Computed values

HSE06 gives Mn₄ZnAl in Cmmm a volume of 11 Å³ per atom. MS-B86bl predicts that V₂Rh₃ in Immm (at 16 GPa) has a volume of 13 Å³ per atom. AM05 gives ordered Sr₀.₇₅Ca₀.₂₅Se₂ in P2 a volume of 28 Å³ per atom. LDA predicts that HfPtS₂Se₂ in P3̄m1 has a volume of 21 Å³ per atom. SevenNet-l3i5 (machine-learned potential) gives AlNiP in P6₃/mmc a volume of 13 Å³ per atom. r2SCAN predicts that Zr₂CO in R3̄m (at 4 GPa) has a volume of 12 Å³ per atom. HSE06 predicts that CsAlTe2 in C2/c has a volume of 43 Å³ per atom. In experiments on V2MoO8 (Cmm2), the volume is 13.18 Å³/atom (diffraction). r2SCAN gives V₂MoO₈ in Cmm2 a volume of 13 Å³ per atom. r2SCAN+D3(BJ) gives AlLa in Pm3̄m a volume of 27 Å³ per atom. rVV10 gives Sc3AsS2Se4 in Cm a volume of 23 Å³ per atom. r2SCAN predicts that Ga3AlAs2P2 in Cmm2 has a volume of 22 Å³ per atom. HSE06 gives Sn₃N₄ in R3̄m a volume of 13 Å³ per atom.